DFT (r2SCAN) run on HfTi2SiO8 (space group Pm) finished: E_form = -3.23 eV/atom
PBE+D3(BJ) run on PtPBr (space group P3m1, trigonal), two-dimensional structure, 1-layer finished: E_form = -0.20 eV/atom
RPBE+D3 run on Sn3GeS4Se4, sheet finished: E_form = -0.29 eV/atom
vdW-DF-C09 run on VSnO4 (space group Cmmm) (remark: doubtful: it includes the strain energy of another functional's geometry) finished: E_form = -2.12 eV/atom
DFT (PBEsol) run on ordered Hf0.2Zr0.4Ti0.4N (space group R-3m, rhombohedral) finished: E_form = -1.93 eV/atom
SevenNet-l3i5+D3(BJ) (machine-learned potential) run on tetragonal SiS2 (space group I-42d) finished: E_form = -0.75 eV/atom [experiment: SiS2 (Ibam): formation enthalpy -250.6 kJ/mol (298 K)]
PBE+D3(BJ) run on Bi3SbSe2Te4 (space group Cm, monoclinic), two-dimensional structure, 1-layer finished: E_form = -0.15 eV/atom
PBE+D3(BJ) run on Sn3S4Se2 (space group C2/m, monoclinic), two-dimensional structure, 1-layer finished: E_form = -0.41 eV/atom
DFT (PBEsol) run on NiAl (space group R-3m, rhombohedral) finished: E_form = -0.41 eV/atom [experiment: NiAl (Pm-3m): formation enthalpy -132.6 kJ/mol, or -0.6872 eV/atom (solution calorimetry)]
DFT (r2SCAN) run on Sc2GeSiO7 (space group Cm, monoclinic) (remark: doubtful: it includes the strain energy of another functional's geometry) finished: E_form = -3.13 eV/atom
DFT (PBE) run on ordered W0.5Mo0.5Si2 (space group C2/m, monoclinic) finished: E_form = -0.42 eV/atom
LAK run on TiTaSi4 (space group C2/m, monoclinic) (remark: doubtful: it includes the strain energy of another functional's geometry) finished: E_form = -0.29 eV/atom